- Fe3Al2Si4 in Cmcm: G0W0@r2SCAN G0W0 electron lifetime at 2 eV 9.5 fs, mean free path for inelastic scattering of 2 eV electrons at the G0W0 level 3.4 nm, mean free path for inelastic scattering of 5 eV electrons at the G0W0 level 1.5 nm, τh at 2 eV (G₀W₀) 6.9 fs, inelastic scattering length of holes at 2 eV in the G0W0 approximation 0.9 nm
- tetradymite-type Sb2Te2Se in R-3m: r2SCAN+D4 with independent particles and HSE06's gap, at long wavelengths independent-particle birefringence Δn in the long-wavelength limit 0.590, static refractive index in the independent-particle approximation 5.28
- B1 MgSe: Boltzmann equation in r2SCAN proportion of κL due to wave-like phonon tunnelling at 300 K (Boltzmann equation, r2SCAN) 1.02 %, κL anisotropy (max/min) at 300 K from the r²SCAN phonon BTE 1.00, smallest eigenvalue of the κL tensor at 300 K (r2SCAN-BTE) 10.69 W/(m K), r2SCAN BTE mode-averaged phonon linewidth normalized by frequency at 300 K 3.20 %, r2SCAN direction-averaged lattice thermal conductivity κL at 300 K 10.69 W/(m K)
- Zn2VN3 in Cmc21: an optimally tuned hybrid with spin-orbit coupling calculated bandgap energy 2.2 eV; vs experimental value: Zn2VN3 (alloy, P63mc): band gap 2.15 eV (film, optical transmittance edge)
- KP in P212121: HSE06 calculated bandgap energy 1.8 eV
- Cu2HfGa (20-21) surface in P63/mmc: r²SCAN surface energy 2.1 J/m^2
- Y4MnSe7 in Cm: r²SCAN volume per atom 25 Å^3/atom
- olivine-type Mg2SnSe4: HSE06 calculated direct band gap 2.40 eV, calculated electronic band gap Eg with SOC included 2.26 eV, ρ 4.53 g cm⁻³, energy above the convex hull of competing phases -2 meV atom⁻¹
- KLaTe2 in R-3m: HSEsol volume per atom 38 Å^3/atom; vs experimental value: volume 38.36 Å³/atom (diffraction)
- Lu3Os in Pnma: r²SCAN net magnetic moment μ 0.0 Bohr magnetons per atom
- La2PbGe2 in Cmmm: r2SCAN+rVV10 formation energy -0.8 eV/atom
- AcMg2Cu in Cmcm: r²SCAN formation energy -0.1 eV/atom